Calculated properties

When MnPd2In (Fm-3m) (+2% biaxial strain in the (001) plane) is calculated with HSE06, the calculated E_g is 0.00 eV. We ran GFN1-xTB (tight binding) on gallium aluminum phosphide (Ga2AlP3) (#8) (under 1 GPa) and found that its atomic volume is 21.8 Å3/atom. When yttrium scandium carbide (Y3Sc3C2) (#12) (C2/m ordering, 50% unlike pairs) is calculated with r2SCAN+SOC, the heat of formation is -0.34 eV atom⁻¹. When the Dy-Hg-Pb compound DyHgPb (#216) is calculated with PBEsol, the heat of formation is -0.40 eV atom⁻¹. We ran HSE12 on Au3 P1 S4 (#121) and found that its calculated direct band gap is 1.307 eV. When AlIn4Sb3As2 (R3m) is calculated with PET-OMat-S (machine-learned potential), the heat of formation is -0.16 eV atom⁻¹. When V4Mn (I4/m) is calculated with r²SCAN, the near-Fermi-level density of states (DOS, window half-width ≈ 0.2 eV) is 1.046 states/eV per atom. When As1 P1 Te3 (#12) is calculated with r2SCAN+D4+SOC, the atomic volume is 27.4 Å3/atom. When Cd2 Pb4 S1 Se4 Te1 (#5) (+1.6% isotropic strain within the (100) plane) is calculated with evGW@r2SCAN, the calculated E_g is 0.97 eV. When Ge1 O4 W1 (#123) (under 12 GPa) is calculated with WC, the near-Fermi-level density of states (DOS, window half-width ≈ 0.2 eV) is 0.503 states/eV per atom. We ran r²SCAN on Au2Zn2F7 (C2/m) (remark: doubtful: it includes the strain energy of another functional's geometry) and found that its heat of formation is -1.65 eV atom⁻¹. We ran HSE06 on the La-Ni compound La2Ni17 (#166) (in the unit cell of La2Fe17) and found that its near-Fermi-level density of states (DOS, window half-width ≈ 0.4 eV) is 0.386 states/eV per atom, its spin polarisation near the Fermi level is -32.23 % and its highest spin magnetic moment among all atomic sites is 0.933 Bohr magnetons. When the Co-Ni-Al compound Co3NiAl4 (#229) (in the unit cell of Co3PtAl4) is calculated with PBEsol, the total magnetic moment per atom is 0.11 μ_B/atom. When cobalt iron silicide (CoFe2Si) (#225) is calculated with PBEsol (remark: doubtful), the polycrystalline shear modulus in the Voigt-Reuss-Hill approximation is 66.64 GPa, the E_VRH is 183.5 GPa and the VRH Poisson's ratio is 0.377. We ran r2SCAN0 on B4 N3 P1 (#38) and found that its calculated E_g is 2.24 eV. When Au2Ag2Ga (P4/mbm) (-3% uniaxial strain along [110]) is calculated with TASK, the reflectance (589 nm) is 85.15 %, the 589 nm refractive index is 0.857, the k (589 nm) is 4.431, the 193 nm refractive index is 1.124 and the k (193 nm) is 1.452. We ran HSE06 on Pt2 Se5 Te3 Zr2 (#6) (under uniaxial strain of +1.6% in the [010] direction, other dimensions fixed) and found that its calculated E_g is 0.00 eV. We ran SevenNet-0 (machine-learned potential) on Heusler FeCo2Ga (under 3 GPa) and found that its atomic volume is 11.5 Å3/atom. In the lab, FeCo2Ga (Fm-3m) at ambient pressure shows a volume of 11.80 Å³/atom (diffraction). When Ni5Cu7 (P3m1) (+1.2% biaxial strain in the (0001) plane) is calculated with PBEsol, the lattice parameter along the a axis is 2.513 Å, the c-axis length is 24.32 Å, the calculated density is 9.219 g cm⁻³, the mean distance to the closest neighbouring atom is 2.474 Å, the shortest Ni–X distance (X in the first shell) is 2.433 Å and the longest Ni–X distance (X = first-shell neighbor) is 2.513 Å. When the Fe-Zr-Ga compound Fe2ZrGa2 (#139) is calculated with AM05 (remark: doubtful: it includes the strain energy of another functional's geometry), the heat of formation is -0.29 eV atom⁻¹. When sodium lanthanum zirconium oxide (NaLaZr2O6) (#146) (-1.5% [1-100] uniaxial strain) is calculated with HSE06, the lattice parameter along the a axis is 5.678 Å, the c-axis length is 14.32 Å, the calculated density is 5.433 g cm⁻³, the mean distance to the closest neighbouring atom is 2.124 Å, the shortest Zr–X distance (X in the first shell) is 2.038 Å and the longest Zr–X distance (X = first-shell neighbor) is 2.158 Å. When β-InSe (P63/mmc) (at 2 GPa) is calculated with r2SCAN+D3(BJ), the atomic volume is 27.9 Å3/atom. We ran LDA on the Ir-Co compound IrCo5 (#189) (applied [1-100]–[0001] shear of +3.6%) and found that its near-Fermi-level density of states (DOS, window half-width ≈ 0.2 eV) is 1.462 states/eV per atom, its spin polarisation near the Fermi level is 14.50 %, its highest spin magnetic moment among all atomic sites is 1.448 Bohr magnetons, its strain energy is 5.392 meV per atom and its stress in shear is 4.455 GPa. When ZnAs2F12 (P-1) (at 1.5 GPa) is calculated with r2SCAN+D3(BJ) (remark: doubtful), the hole effective mass (harmonic mean over directions) is 4.103 mₑ.